DFT results

We ran r2SCAN+rVV10 on CdSrO2 (space group R-3m, #166) and found that its net magnetization is 0.00 μB per atom. When tetragonal BaMg$_{4}$Ge$_{2}$ (space group P4$_{2}$/mnm, no. 136) is calculated with r2SCAN, the modulus of elasticity in shear is 31 GPa and the tensile modulus is 76 GPa. When orthorhombic ZnAlON (space group Pmn2$_{1}$, no. 31) is calculated with DD-RSH-CAM with spin-orbit coupling, the computed E$_{g}$^dir − E$_{g}$ (DD-RSH-CAM) is 0.00 eV. When CdZn7S8 (space group F-43m) is calculated with r2SCAN, the computed VBM–CBM gap is 2.45 eV. We ran r2SCAN+rVV10 on the (150) surface plane of orthorhombic TaNiB (space group Cmcm, no. 63) (treated as non-magnetic) and found that its electron work function is 4.77 eV. We ran r2SCAN on cubic NaCd (space group Fd$\bar{3}$m, no. 227) and found that its enthalpy of formation is -0.10 eV/atom. We ran r2SCAN+U on hexagonal Cr$_{5}$N$_{6}$ (space group P6$_{3}$/mcm, no. 193) and found that its modulus of elasticity in shear is 166 GPa and its tensile modulus is 400 GPa. When ZrTi2Te (space group Cmcm) is calculated with r2SCAN, the enthalpy of formation is -0.52 eV/atom. We ran r2SCAN+rVV10 on trigonal NaScP$_{2}$S$_{6}$ (space group P$\bar{3}$1c, no. 163) (remark: no self-trapped carrier was found) and found that its self-trapped hole (STH) binding energy is 0.00 eV. When monoclinic TiW$_{7}$Si$_{16}$O$_{48}$ (space group C2, no. 5) is calculated with r2SCAN+U, the theoretical density is 4.80 g/cc and the energy above the lowest-energy combination of other phases is 77 meV atom⁻¹. We ran r2SCAN on Zr2TaC3 (space group I4/mmm) and found that its r²SCAN adsorption energy of F is -1.384 eV. We ran r2SCAN+D4 on tetragonal Nb$_{3}$Se$_{2}$ (space group I4/mmm, no. 139) and found that its exfoliation energy normalised by in-plane area is 22.1 meV/Å² and its exfoliation energy excluding the vdW contribution is 7.23 meV/Å². We ran HSE06 on orthorhombic TiSn$_{7}$O$_{16}$ (space group Immm, no. 71) and found that its enthalpy of formation is -1.86 eV/atom. When the (332) surface plane of tetragonal Zr$_{2}$Al (space group I4/mcm, no. 140) is calculated with r2SCAN, the surface energy γ is 1.85 J m⁻². We ran r2SCAN on hexagonal Cs$_{2}$S$_{2}$O$_{6}$ (space group P6$_{3}$mc, no. 186) and found that its enthalpy of formation is -1.78 eV/atom. We ran r2SCAN+U on orthorhombic Sr$_{8}$Y$_{3}$Cu$_{8}$GaNb$_{4}$O$_{32}$ (space group Imm2, no. 44) and found that its net magnetization is 0.00 μB per atom. When tetragonal CaPdF$_{4}$ (space group I4/mcm, no. 140) is calculated with r2SCAN, the enthalpy of formation is -2.77 eV/atom. We ran HSE06 on tetragonal YOF (space group P4/nmm, no. 129) and found that its computed E$_{g}$ (direct) is 6.89 eV. When YOF (R-3m) is measured, the band gap is 7.2 eV (powder). When ErBi3O6 (space group R-3) is calculated with HSE06, the enthalpy of formation is -1.72 eV/atom. We ran r2SCAN on monoclinic Pd$_{4}$Au$_{3}$Al (space group C2/m, no. 12) and found that its computed VBM–CBM gap is 0.00 eV. When the (11$\bar{2}$0) surface plane of rhombohedral SrCa$_{6}$O(PO$_{4}$)$_{4}$ (space group R$\bar{3}$m, no. 166) is calculated with r2SCAN, the ionization potential (IP) is 3.84 eV. When tetragonal Ti$_{6}$Ga$_{2}$N (space group P4/mmm, no. 123) is calculated with r2SCAN, the enthalpy of formation is -0.75 eV/atom. When rhombohedral CaMg$_{2}$Ni$_{9}$ (space group R$\bar{3}$m, no. 166) is calculated with r2SCAN, the largest atomic magnetic moment is 0.55 μ_B, the J$_{s}$ is 0.29 T, the Fermi-level spin polarization magnitude is 49 % and the energy gain of the FM state over the most stable alternative spin configuration is 18 meV per magnetic atom. We ran r2SCAN on orthorhombic Sc$_{3}$BO$_{6}$ (space group Pnma, no. 62) and found that its average surface energy γ$_{avg}$ of the Wulff particle is 1.229 J m⁻², its fraction of the Wulff shape covered by the predominant {hkl} family is 60 %, its flatness of the minimum-surface-energy crystal shape is 1, its elongation of the equilibrium crystal habit is 1.13, its sphericity of the Wulff shape is 0.92 and its E$_{f}$ of a 5 nm nanoparticle is -3.425 eV/atom.